Calculated properties

Zn2TeS (I-42d); r²SCAN+rVV10; theoretical smallest direct band-gap energy E_g,dir: 2.03 eV
Pb₂SeTe (R3̄m); HSE06 hybrid DFT; theoretical smallest direct band-gap energy E_g,dir: 0.94 eV; theoretical E_g^SOC: 0.20 eV; vs measured: PbSe0.5Te0.5 (alloy, Fm-3m): band gap 0.3 eV (300 K, optical gap)
β′-As₂Te₃ (P2₁/m); HSE06 hybrid DFT; theoretical smallest direct band-gap energy E_g,dir: 0.66 eV; theoretical E_g^SOC: 0.47 eV; vs measured: As2Te3 (monoclinic, C2/m): band gap 1.0 eV (0 K)
BiCuOSe (P4/nmm); HSE06 hybrid DFT; theoretical smallest direct band-gap energy E_g,dir: 1.32 eV; theoretical E_g^SOC: 0.76 eV; vs measured: band gap 0.8 eV (ZrCuSiAs type)
As₄CaCdSn₂ (I4̄); HSE06 hybrid DFT; theoretical smallest direct band-gap energy E_g,dir: 0.83 eV; theoretical E_g^SOC: 0.78 eV
wolframite-type MgWO4 (P2/c); HSE06 hybrid DFT; theoretical smallest direct band-gap energy E_g,dir: 5.04 eV; crystallographic density D_x: 6.89 g/cm^3; energy above the convex hull of competing phases: -83 meV per atom; vs measured: band gap 4.95 eV (77 K, excitation threshold of thermally stimulated luminescence), density 6.89 g/cm³
O₈Pb₆Sn (F4̄3m); HSE06 hybrid DFT; theoretical smallest direct band-gap energy E_g,dir: 3.36 eV
Co(H₂PO₂)Cl·H₂O (Pbca); HSE06 hybrid DFT; theoretical smallest direct band-gap energy E_g,dir: 4.80 eV
InAlP2 (P-4m2); HSE06 hybrid DFT; theoretical smallest direct band-gap energy E_g,dir: 2.48 eV; theoretical E_g^SOC: 2.21 eV; crystallographic density D_x: 3.69 g/cm^3; energy above the convex hull of competing phases: 16 meV per atom; vs measured: In0.5Al0.5P (zincblende random alloy, F-43m): smallest direct gap 2.6 eV (film, low-temperature optical absorption)
clinopyroxene CaGe₂O₆Zn (C2/c); HSEsol; theoretical smallest direct band-gap energy E_g,dir: 4.70 eV; crystallographic density D_x: 4.93 g/cm^3; energy above the convex hull of competing phases: 25 meV per atom
GaNaP (C2/m); HSE06 hybrid DFT; theoretical smallest direct band-gap energy E_g,dir: 1.19 eV; theoretical E_g^SOC: 1.08 eV; crystallographic density D_x: 3.25 g/cm^3; energy above the convex hull of competing phases: 55 meV per atom
CdGaSbTe (I2₁2₁2₁); HSE06 hybrid DFT; theoretical smallest direct band-gap energy E_g,dir: 0.98 eV; theoretical E_g^SOC: 0.73 eV
Mg₂N₂Sr (P3̄m1); HSE06 hybrid DFT; theoretical smallest direct band-gap energy E_g,dir: 2.91 eV
Li2Mn2Si4O11 (P-1); r²SCAN+U; theoretical smallest direct band-gap energy E_g,dir: 3.74 eV
InN₂Sc (Pmc2₁); HSE06 hybrid DFT; theoretical smallest direct band-gap energy E_g,dir: 3.30 eV; crystallographic density D_x: 5.25 g/cm^3; energy above the convex hull of competing phases: 182 meV per atom
BaNb₂O₆ (Pmma); HSE06 hybrid DFT; theoretical smallest direct band-gap energy E_g,dir: 3.95 eV; theoretical E_g^SOC: 3.31 eV; crystallographic density D_x: 5.53 g/cm^3; energy above the convex hull of competing phases: 35 meV per atom; vs measured: BaNb2O6 (phase not stated): density 5.44 g/cm³; BaNb2O6 (C2221): band gap 3.84 eV (powder, diffuse reflectance), band gap 3.77 eV (powder, diffuse reflectance)